First-principles data

LaTlTe2 [R-3m, No. 166] | r²SCAN+rVV10 | total magnetic moment per atom: 0.00 Bohr magnetons per atom
Cd3Zr [Pm-3m, No. 221] | two-component LDA | defect-free positron lifetime τ_bulk: 159 ps
magnesium scandium selenide spinel | r2SCAN | theoretical bandgap: 1.53 eV; vs experimental value: band gap 2.3 eV (powder, optical absorption)
(001)-oriented ZnCu2GeO4 surface [P2/c, No. 13] | r²SCAN+rVV10 | E_vac − E_VBM (semilocal DFT): 5.03 eV | CBM depth below vacuum (semi-local functional): 3.89 eV
Zn3Co4Ge3 [I4/mmm, No. 139] | r2SCAN | volume: 12.8 Å³ per atom
nickeline (nickel monoarsenide) | PBE | D_calc: 7.64 g cm⁻³ | crystal binding energy relative to isolated atoms: 4.14 eV per atom | D(EF): 0.58 per eV per atom; vs experimental value: density 8 g/cm³ (niccolite)
(001)-oriented Fe2CsP2 surface [I4/mmm, No. 139] | PBE | surface energy σ: 0.26 J/m2
TcPd9CAs [Pmmm] | r2SCAN | formation enthalpy: -0.01 eV per atom